crystal; space group; case; functional; remark; result; experiment
Mo2S3Se; #164; Cl_Se, substitution level 1/6; LDA; -; "calculated largest energy gap near the Fermi level 0.390 eV; calculated HOMO-LUMO energy gap ΔEHL 0.000 eV"; Mo2S3Se (alloy, P63/mmc): optical gap 1.79 eV (1 layer, photoluminescence)
TiSnS4; P-3m1; neutral S vacancy (next to 3 Ti), 24-atom cell; optB86b-vdW; doubtful: the moment doesn't fit the electron count, so bands are partly filled on this k-mesh; "calculated largest energy gap near the Fermi level 0.427 eV; calculated HOMO-LUMO energy gap ΔEHL 0.000 eV"; -
Hf3Zr3N4O6; Cm; C substituting for N (site 4 of 4), 12.5% C; PBE0@PBE; -; "calculated largest energy gap near the Fermi level 2.513 eV; calculated HOMO-LUMO energy gap ΔEHL 1.498 eV; M_tot per cell 1 μB; maximum spin magnetic moment on a single atom 0.173 μB"; -
K2Be2AsP; P-6m2; neutral Be vacancy (next to 3 P), 24-atom cell; PBE; -; "calculated largest energy gap near the Fermi level 0.349 eV; calculated HOMO-LUMO energy gap ΔEHL 0.000 eV"; -
PbCl2-type calcium fluoride; -; -; HSE06@PBE; -; "calculated largest energy gap near the Fermi level 9.610 eV; calculated HOMO-LUMO energy gap ΔEHL 9.610 eV"; CaF2 (Fm-3m): band gap 11.8 eV (indirect)
ScGaN2; #166; V_N^0, 28 atoms per supercell; r2SCAN; -; "calculated largest energy gap near the Fermi level 1.089 eV; calculated HOMO-LUMO energy gap ΔEHL 0.000 eV"; -
hexagonal antiperovskite BiBa3N; -; -; HSEsol; -; "calculated largest energy gap near the Fermi level 1.369 eV; calculated HOMO-LUMO energy gap ΔEHL 1.369 eV"; -
MgZn4S4Se; #8; Se_S^0 (site 3 of 4), 30 atoms per supercell; HSE06@PBE; -; "calculated largest energy gap near the Fermi level 2.799 eV; calculated HOMO-LUMO energy gap ΔEHL 2.799 eV"; -
GeSi3; #12; -; rSCAN; -; "calculated largest energy gap near the Fermi level 0.715 eV; calculated HOMO-LUMO energy gap ΔEHL 0.715 eV"; -
hexagonal delafossite copper scandium oxide; -; V_O^0, 32 atoms per supercell; LDA; -; "calculated largest energy gap near the Fermi level 1.450 eV; calculated HOMO-LUMO energy gap ΔEHL 1.450 eV"; undoped CuScO2 (phase not stated): band gap 3.5 eV
orthorhombic perovskite barium titanate; -; at a (001) biaxial strain of -1.6%; RPBE; -; "calculated largest energy gap near the Fermi level 2.157 eV; calculated HOMO-LUMO energy gap ΔEHL 2.157 eV"; unstrained BaTiO3 (tetragonal, P4mm): band gap 3.2 eV (approximate)
aluminum phosphide; #205; V_P^0, 32 atoms per supercell; PBE0; -; "calculated largest energy gap near the Fermi level 1.165 eV; calculated HOMO-LUMO energy gap ΔEHL 0.000 eV; M_tot per cell 1 μB; maximum spin magnetic moment on a single atom 0.056 μB"; undoped AlP (F-43m): band gap 2.42 eV (298 K)
BiSbSeTe2; #8; -; HSE06@PBE; -; "calculated largest energy gap near the Fermi level 0.342 eV; calculated HOMO-LUMO energy gap ΔEHL 0.342 eV"; -
In2AlGaO6; #146; -; RPBE; -; "calculated largest energy gap near the Fermi level 2.066 eV; calculated HOMO-LUMO energy gap ΔEHL 2.066 eV"; -
SnGe3Si2N8; Pm; neutral Ge vacancy (site 2 of 3), 28-atom cell; HSE06; doubtful: the moment doesn't fit the electron count, so bands are partly filled on this k-mesh; "calculated largest energy gap near the Fermi level 0.957 eV; calculated HOMO-LUMO energy gap ΔEHL 0.000 eV; M_tot per cell 3 μB; maximum spin magnetic moment on a single atom 0.669 μB"; -
molybdenum dinitride; #194; vanadium substitutional on Mo, substitution level 1/8; PBE; -; "calculated largest energy gap near the Fermi level 0.869 eV; calculated HOMO-LUMO energy gap ΔEHL 0.000 eV"; -